Computed values

PBE+D3(BJ) predicts that PtPdTe4 in P2/m has a V/N of 24.1 Å³/atom.
DFT (PBEsol) predicts that InGaPAs in P-4m2 (2 + 2 superlattice) has a V/N of 23.9 Å³/atom.
r2SCAN meta-GGA predicts that Ba2Bi in I4/mmm has a V/N of 45.3 Å³/atom.
DFT (PBE) predicts that Au1 Pt1 in No. 67 (4:4 superlattice) has a V/N of 17.0 Å³/atom.
DFT (PBE) gives cubic perovskite strontium stannate a V/N of 13.9 Å³/atom. When SrSnO3 (Pnma) is measured, the volume is 13.07 Å³/atom (diffraction).
MACE-MPA-0+D3(BJ) (machine-learned potential) predicts that In2Ga2Sb3As in Cm (1 + 1 superlattice) has a V/N of 30.2 Å³/atom.
MACE-MPA-0 (machine-learned potential) gives Mo1 P2 Sb2 W1 in No. 8 a V/N of 18.2 Å³/atom.
PET-OMAD-S (machine-learned potential) gives As1 Br2 P1 Pd2 in No. 4 (remark: doubtful: it relaxed to a cell whose proportions differ from the given one's by over 8%) a V/N of 20.5 Å³/atom.
PET-MAD-S 1.6 (machine-learned potential) predicts that Mo1 Ta1 in No. 129 (2:2 superlattice) has a V/N of 16.8 Å³/atom.
GFN1-xTB (tight binding) predicts that In3Ga3P5As in Cm (1 + 1 superlattice) has a V/N of 24.2 Å³/atom.
PET-OMat-S (machine-learned potential) predicts that Si2CSn in Pmn21 has a V/N of 18.1 Å³/atom.
SevenNet-0 (machine-learned potential) gives Ag1 Au1 Sc2 Ta2 in No. 8 a V/N of 19.7 Å³/atom.